Calculations on CrSb2 (Pnn2) (-3.6% uniaxial strain along [010]) with revTPSS yield a total magnetic moment per atom of 0.0 μB/atom. When unstrained CrSb2 (I4/mcm) is measured, the saturation moment per atom is 0.4 μB (saturation moment).
With DFT (PBE), we obtain for HAlO2 (Pa-3) an electron effective mass of 0.37 m_e.
With SevenNet-l3i5 (machine-learned potential), we obtain for Ca6 Mg1 Tl1 (R-3m) (-3% biaxial strain in the (0001) plane) an E(ε) − E(0) of 7.832 meV atom⁻¹ and a mean in-plane stress (negative in compression) of -1.186 GPa.
With DFT (PBE), we obtain for Ag1 In2 (I4/mmm) (at 1.5 GPa) a relative change in volume ΔV/V_0 of -2.905 %.